{"compound": "LiCdSb", "space_group": "F-43m", "system": "for T = 300 K", "experiment": "thermal conductivity 3.2 W/(m K) (polycrystal, 303 K, less the electrons' part, laser flash)", "method": "r2SCAN+rVV10", "lattice thermal conductivity [W/(m K)]": 4.4, "isotopically pure lattice thermal conductivity [W/(m K)]": 4.5, "lattice thermal conductivity in 100 nm grains [W/(m K)]": 2.5, "lattice thermal diffusivity [mm²/s]": 2.7, "isochoric heat capacity [MJ/(m³ K)]": 1.60, "heat capacity weighted anharmonic linewidth percent of frequency": 2.8}